## 413 MAX phase Ti4AlN3, P atom occupying a N lattice site (site 2 of 2), 4.17% P-doped
r²SCAN results
lattice constant a: 3.001 Å
c lattice constant: 23.48 Å
mean dopant–neighbour distance over the 6 closest atoms: 2.243 Å
change in average atomic volume: 1.702 %

## V5Mo2 in C2/m
r²SCAN results
shortest interatomic distance: 2.554 Å

## Y8GaSb3Te4 in R-3m, neutral vacant Te site (site 2 of 2), 32-atom supercell
r²SCAN results
average nearest-neighbor outward relaxation at the defect site: -0.046 Å
maximum change in position of a host atom: 0.066 Å

## Na in Im-3m
PET-OMat-S (machine-learned potential) results
atomic volume: 36.9 Å³ per atom
experimental value: volume 39.49 Å³/atom (293 K, diffraction)

## CoPt2Ni in R-3m, (11-20) surface, 12.0 Å film
HSE results
D(E) averaged from about 0.2 eV below to about 0.2 eV above E_F: 0.250 states/eV per atom
spin polarization near E_F: -13.36 %
maximum site-projected spin moment: 2.460 μB

## Ag2HgGeS2Te2 in Fmm2, Br atom occupying a Te lattice site, sublattice concentration 1/8
WC results
D(E) averaged from about 0.4 eV below to about 0.4 eV above E_F: 0.174 states/eV per atom

## W3MoCu2Al10 in P4/mmm, Zn atom occupying an Al lattice site (next to 6 Al, 2 Cu, 1 Mo and 3 W), sublattice concentration 1/20
PET-MAD-S 1.6 (machine-learned potential) results
ΔE_sub: 0.68 eV

## Hf2Cu2Ga in P4/mbm
GGA-PBEsol results
second-order elastic constant C33: 176.3 GPa
second-order elastic constant C44: 89.56 GPa
Hill-averaged Poisson ratio: 0.316
longitudinal wave speed c_L in a polycrystal: 4.430 km s⁻¹
S-wave velocity of the polycrystalline material: 2.297 km s⁻¹
Debye temperature derived from elastic moduli: 303.0 K

## LaPd2Au in Pmma
MACE-MPA-0 (machine-learned potential) results
Voigt–Reuss–Hill shear modulus: 32.12 GPa
isotropic Young's modulus in the Voigt–Reuss–Hill (VRH) scheme: 86.35 GPa
Hill-averaged Poisson ratio: 0.344
longitudinal wave speed c_L in a polycrystal: 3.535 km s⁻¹
S-wave velocity of the polycrystalline material: 1.723 km s⁻¹
Debye temperature derived from elastic moduli: 208.7 K

## RhPt3 in P4/mmm
GGA-PBEsol results
heat of formation: 0.00 eV atom⁻¹

## Pb3S2Se in Immm
DFT-LDA results
remark: doubtful: it includes the strain energy of another functional's geometry
heat of formation: -0.58 eV atom⁻¹

## Y5Zr3N8 in R-3m, neutral vacant N site (next to 4 Y and 2 Zr), 32 atoms per supercell, pure elements as reference
mBEEF results
remark: doubtful: it includes the strain energy of another functional's geometry
ΔE_f: 4.24 eV